Simulation summary

Experimentally, HfO2 (monoclinic, P21/c) at ambient pressure has a smallest direct gap of 5.61 eV (powder, 300 K, diffuse reflectance). At the RS-DDH level, monoclinic HfO2 (P = 2 GPa) shows a calculated smallest valence-to-conduction band gap at the same k-point of 6.219 eV.